Task: estimate the DFT (LDA) result for ZnV2O4 (space group No. 141) (+2.4% uniaxial strain along [110]).
Answer: average DOS within approximately ±0.4 eV of the Fermi level 0.695 states/eV per atom and maximum site-projected spin moment 1.458 μB
In the lab, unstrained ZnV2O4 (I41/amd) shows an ordered moment of 0.65 μB (for V, 1.8 K, neutron powder diffraction).

Q: What does MACE-MPA-0 (machine-learned potential) give for CaSrNb2O6 (space group P4/mmm)?
A: The compression modulus is 182 GPa.